When K substituting for Ca (6-fold site) in Ca4PdO6 in R-3c (1 in 16) is calculated with MS-B86bl (remark: doubtful: it includes the strain energy of another functional's geometry), the substitution energy is 5.18 eV.
When the (11-20) surface of Mg2Cd3Te5 in R3m (6.9 Å film) is calculated with HSE, the theoretical smallest direct gap is 2.584 eV. In the lab, Cd0.6Mg0.4Te (alloy, F-43m) shows a band gap of 2.35 eV (film, 5 K).
We ran r2SCAN+D3(BJ) on Se substituting for Cl (next to 1 Au) in Cs2CuAuCl6 in I4/mmm (1 in 18) and found that its substitution energy is 2.07 eV.
We ran optB88-vdW on the (0001) facet of D019 MoIr3 (film 6.6 angstroms in thickness) (remark: doubtful: it includes the strain energy of another functional's geometry) and found that its surface energy is 2.94 J m-2.
We ran HISS+SOC on the (001) facet of CsKO in C2/m (film 6.8 angstroms in thickness) and found that its theoretical electronic band gap is 1.95 eV.
When TiNiAl3 in Cmcm is calculated with MACE-MPA-0 (machine-learned potential) (remark: doubtful: it relaxed to a cell whose proportions differ from the given one's by over 8%), the bulk modulus B is 123 GPa.
When Zr2Ta4Mo2SiGe3 in C2 is calculated with GGA-PBEsol, the volume is 16.6 A^3/atom.
When the (101) facet of Y4ScAg5 in P4/mmm (film 10.3 angstroms in thickness) is calculated with DFT-LDA, the work function Φ is 3.76 eV.
We ran MACE-MPA-0 (machine-learned potential) on GaAl3As3Sb in P3m1 and found that its softest optical mode frequency at q = 0 (negative if unstable) is 46.88 1/cm.
We ran HISS on Zr3TaN2 in Cmcm and found that its mean density of states in a window of roughly ±0.4 eV centred on EF is 0.325 states/eV per atom.
We ran r²SCAN on La substituting for Mo in VMoO5 in P4/n (1 in 4) and found that its mean density of states in a window of roughly ±0.4 eV centred on EF is 0.159 states/eV per atom, its spin polarisation of the electronic states near the Fermi level is 47.74 %, its net spin magnetic moment per cell is 0.963 Bohr magnetons and its largest on-site spin moment is 0.152 Bohr magnetons.
We ran r²SCAN on the (11-20) facet of InMnGaF6 in P312 (film 8.1 angstroms in thickness) and found that its E_vac − E_CBM is 2.72 eV.